First-principles data

r2SCAN predicts that Al<sub>2</sub>AsGaP<sub>2</sub> (P3m1, no. 156) (+2% uniaxial strain along [11-20]) has an average volume per atom of 21.4 Å3/atom.
PBEsol predicts that AgC<sub>2</sub>Cs (P4<sub>2</sub>/mmc, no. 131) has an average volume per atom of 29.4 Å3/atom.
r²SCAN+rVV10 predicts that Cl<sub>3</sub>Te (Cm, no. 8) (at 2 GPa) has an average volume per atom of 26.2 Å3/atom.
r2SCAN gives BaBrLuO<sub>6</sub> (P312, no. 149) (at 6 GPa) an average volume per atom of 14.7 Å3/atom.
LDA predicts that C<sub>3</sub>GeHf<sub>4</sub> (Pm-3m, no. 221) has an average volume per atom of 13.7 Å3/atom.
SevenNet-l3i5 (machine-learned potential) gives Br<sub>2</sub>F<sub>4</sub>Rb<sub>2</sub>S (I4/mmm, no. 139) an average volume per atom of 26.5 Å3/atom.
PET-OMat-S (machine-learned potential) predicts that Al<sub>3</sub>Ga<sub>5</sub>P<sub>8</sub> (P3m1, no. 156) has an average volume per atom of 20.9 Å3/atom.
LDA predicts that GaAlTe2 (P-6m2) has an average volume per atom of 29.2 Å3/atom.
PBEsol gives Co<sub>2</sub>IrNb (P4/mmm, no. 123) (-1.6% biaxial strain in the (110) plane) an average volume per atom of 12.4 Å3/atom.
LDA gives N<sub>2</sub>TiVW<sub>2</sub> (Imm2, no. 44) an average volume per atom of 11.1 Å3/atom.
PBEsol predicts that LiY<sub>4</sub>Zn (P4/mmm, no. 123) has an average volume per atom of 25.8 Å3/atom.
HSE06 predicts that HKSe (R3m, no. 160) has an average volume per atom of 26.5 Å3/atom.
EAM (force field) gives WPt2Ni (I-4m2) (remark: doubtful: it relaxed to a cell whose proportions differ from the given one's by over 8%) an average volume per atom of 14.5 Å3/atom.
PET-MAD-S 1.6+D3(BJ) (machine-learned potential) predicts that Br<sub>4</sub>GaHg (P-1, no. 2) (at 4.5 GPa) has an average volume per atom of 26.0 Å3/atom.
MACE-MPA-0 (machine-learned potential) gives Bi<sub>2</sub>Ca<sub>8</sub>N<sub>2</sub>SeTe (Amm2, no. 38) an average volume per atom of 26.1 Å3/atom.
In the lab, K3LuO8V2 (P-3m1) shows a volume of 16.07 Å³/atom (293 K, diffraction). r2SCAN gives glaserite-type K<sub>3</sub>LuO<sub>8</sub>V<sub>2</sub> an average volume per atom of 15.9 Å3/atom.
OFR2 gives Al<sub>3</sub>Ni<sub>5</sub> (Cmmm, no. 65) (+1% biaxial strain in the (010) plane) an average volume per atom of 11.4 Å3/atom.
PBEsol gives CHf<sub>2</sub>N<sub>3</sub>Ti<sub>2</sub> (Pmmm, no. 47) an average volume per atom of 10.6 Å3/atom.
HSE06 gives AlCo<sub>2</sub>Ga<sub>5</sub>Ti<sub>4</sub> (I4mm, no. 107) (remark: doubtful) an average volume per atom of 14.5 Å3/atom.
In experiments on NaBr (Fm-3m), the volume is 26.64 Å³/atom (diffraction). PET-OMAD-S+D3(BJ) (machine-learned potential) gives rock-salt NaBr (Fm-3m) an average volume per atom of 24.5 Å3/atom.
MS-PBEl predicts that Br<sub>2</sub>Cl<sub>4</sub>Cs<sub>2</sub>Si (I4/mmm, no. 139) has an average volume per atom of 36.3 Å3/atom.
LDA gives Sc2TiAlC (P4/mmm) an average volume per atom of 16.0 Å3/atom.
r2SCAN predicts that NiPd<sub>5</sub>Ti<sub>2</sub> (I4/mmm, no. 139) has an average volume per atom of 14.2 Å3/atom.
PBEsol gives AgHg<sub>2</sub>InS<sub>2</sub>Se<sub>2</sub> (Fmm2, no. 42) an average volume per atom of 26.2 Å3/atom.
PBEsol predicts that BaBi<sub>2</sub>O<sub>6</sub>Zr (R-3, no. 148) has an average volume per atom of 17.2 Å3/atom.
In experiments on CuTi3 (P4/mmm), the volume is 15.53 Å³/atom (diffraction). PBEsol gives CuTi<sub>3</sub> (Pm-3n, no. 223) an average volume per atom of 14.9 Å3/atom.
r²SCAN+rVV10+SOC predicts that pyrochlore lutetium titanate (-1% uniaxial strain along [001]) has an average volume per atom of 11.2 Å3/atom.
r2SCAN predicts that B<sub>6</sub>V<sub>2</sub>W (P6/mmm, no. 191) has an average volume per atom of 8.1 Å3/atom.
MACE-MPA-0 (machine-learned potential) gives CdGa (P-6m2) an average volume per atom of 21.5 Å3/atom.
r²SCAN50 gives monoclinic NiSr2BaO4 (C2/c) an average volume per atom of 16.3 Å3/atom.
HISS predicts that Ga3B4P7 (I-4m2) has an average volume per atom of 14.8 Å3/atom.
HSE06 predicts that InNaSe<sub>3</sub>Zr (P2<sub>1</sub>/m, no. 11) has an average volume per atom of 26.0 Å3/atom.